Crystal	Symmetry	Theory	V/N [Å^3/atom]	measured
cubic CaTiO3	Pm-3m	LDA	11.0	CaTiO3 (Pnma): volume 11.18 Å³/atom (diffraction)